CrMoW (I4mm, #107) by r2SCAN → real part ε1 of the complex permittivity for 633 nm light 5.9, dielectric loss factor ε″ at 633 nm wavelength 31
Al₄Au₃La₂Ge (P4̄m2, #115) by r2SCAN → unscreened Drude plasma frequency ħω_p 4.35 eV, minimum unscreened plasma energy over polarizations 2.98 eV, lowest plasmon excitation energy 12.91 eV, solar-weighted absorptance of an optically thick sample 40 %, T_lum (film thickness 10 nm) 23 %, spectral extent of optical hyperbolicity 0.00 eV
NbMnLaSrO₆ (Pc, #7) by r²SCAN+U shifted to the HSE06 gap → long-wavelength refractive index 2.12, high-frequency dielectric constant ε∞ 4.51, index of refraction at 589 nm 2.19, Δn (long-wavelength limit) 0.020, birefringence (λ = 589 nm) 0.021, Vd 22
CaLaZnSi3 (Fmmm) by r2SCAN → reflectance trough wavelength 580 nm, reflectance at the dip minimum 37 %
NiCuP₂O₇ (C2, #5) by r²SCAN+U → me* along b 7.9 m0, me* at 2° from [101] 20 m0, effective mass mn* for electrons 21° away from the c axis 49 m0
RuAlSrO₆ (P312, #149) by r2SCAN → single-crystal elastic constant C11 215 GPa, single-crystal elastic constant C12 113 GPa, single-crystal elastic constant C13 55.7 GPa, single-crystal elastic constant C33 110 GPa, single-crystal elastic constant C44 37.4 GPa, single-crystal elastic constant C15 -21.8 GPa
Mg2SiSe4 (I-42m) by r²SCAN+rVV10 → main component Vzz of the EFG tensor at Mg 0.58 ×10²¹ V/m², Mg quadrupolar asymmetry parameter ηQ 0.00, size of the Mg NMR quadrupolar coupling CQ 2.81 MHz, highest nuclear quadrupole resonance frequency of magnesium 0.844 MHz, main component Vzz of the EFG tensor at Si 0.84 ×10²¹ V/m², Si quadrupolar asymmetry parameter ηQ 0.00
ZrBi4 (I-42m) by r²SCAN+rVV10 → main component Vzz of the EFG tensor at Zr -4.17 ×10²¹ V/m², Zr quadrupolar asymmetry parameter ηQ 0.00, size of the Zr NMR quadrupolar coupling CQ 17.8 MHz, highest nuclear quadrupole resonance frequency of zirconium 5.33 MHz, main component Vzz of the EFG tensor at Bi -81.2 ×10²¹ V/m², Bi quadrupolar asymmetry parameter ηQ 0.11
Sn₃SeS₂ (C2/c, #15) by r²SCAN+rVV10 → DOS(EF) 0.002 per eV per atom
Ir₂RaO₆ (P3̄1m, #162) by r2SCAN → formation energy per atom -1.39 eV atom⁻¹
C₄H₈O₂S₂ (P2₁/c, #14) by r²SCAN+rVV10 → average volume per atom 9.6 Å3/atom [experimental value: volume = 9.87 Å³/atom (110 K, diffraction)]
Al₄Co₅W (P4/mmm, #123) by r2SCAN → average volume per atom 11.8 Å3/atom